LDA run on NiCuAl2 in Cmmm finished: calculated electronic band gap = 0.0 eV
HSE06@PBE run on ordered GaTe0.125Se0.875 in P3m1, #156, (0001) in-plane biaxial strain of -1.6% finished: calculated electronic band gap = 1.1 eV
SCAN run on MoSTe in R3m, #160 finished: calculated electronic band gap = 0.6 eV
PBEsol run on InHF2 in P4/mmm, #123 finished: calculated electronic band gap = 0.9 eV
HSE06 run on InAlN2 in P-4m2 finished: calculated electronic band gap = 2.3 eV [expt.: Al0.5In0.5N (alloy, wurtzite, P63mc): optical gap = 2.56 eV (film, sputtered on sapphire, degenerate n-type 10^20-10^21 cm-3, Burstein-Moss shifted)]
PBE run on Zn2SnGeN4 in Pc, at 2.5 GPa finished: calculated electronic band gap = 0.8 eV
HSEsol run on HfSnS3 in Pnma, #62 finished: calculated electronic band gap = 1.4 eV
HSE06@PBE run on ordered Cd0.75Zn0.25S in P3m1, #156, (0001) in-plane biaxial strain of +1.2% finished: calculated electronic band gap = 2.4 eV
PBE run on L12 FeNi3 in Pm-3m, +1.5% uniaxial strain along [111] finished: calculated electronic band gap = 0.0 eV
LDA run on AlSc2YN4 in P2/m, #10 (remark: doubtful: the gap is so narrow that the bands may be crossed or inverted) finished: calculated electronic band gap = 0.1 eV
WC run on In2Ga3AlAs6 in P3m1 finished: calculated electronic band gap = 0.0 eV
GW (G0W0@PBE) run on InBP2 in P-4m2, #115, (001) in-plane biaxial strain of +2% finished: calculated electronic band gap = 0.8 eV
PBE run on ordered Mg1.5Cd0.5Sn0.5Si0.5O4 in R3m, #160 finished: calculated electronic band gap = 2.0 eV
LDA run on InAu3 in Pm-3m, #221 finished: calculated electronic band gap = 0.0 eV
LDA run on PbBr2 in P-3m1 finished: calculated electronic band gap = 2.2 eV [expt.: PbBr2 (Pnma): band gap = 4.1 eV (8 K, two-photon excitation spectroscopy)]
PBE run on NaHgP in P4/nmm finished: calculated electronic band gap = 0.0 eV
PBEsol run on ordered In0.25Al0.75N in Cm, #8, uniaxial ε_[001] = +1%, ε_⊥ = 0 finished: calculated electronic band gap = 2.1 eV
rSCAN run on Li3In in I4/mmm finished: calculated electronic band gap = 0.0 eV
LDA run on tetragonal perovskite NbKO3, +2.4% axial strain in the [100] direction finished: calculated electronic band gap = 1.5 eV
WC run on NbZrSi2 in Pmmm, #47, at 7.5 GPa finished: calculated electronic band gap = 0.0 eV
optB88-vdW run on ScGe2SbSe5 in P3m1, #156 finished: calculated electronic band gap = 0.6 eV
r²SCAN+rVV10 run on SnAg2Au in Amm2, #38 finished: calculated electronic band gap = 0.0 eV
HSE06 run on SnTiMn2O6 in R3, #146, at the lattice parameters of Mn2ZrSnO6 finished: calculated electronic band gap = 2.8 eV
LDA run on ordered Ga0.75Al0.25P0.25As0.75 in Amm2, #38, uniaxial ε_[010] = +1.6%, ε_⊥ = 0 finished: calculated electronic band gap = 0.7 eV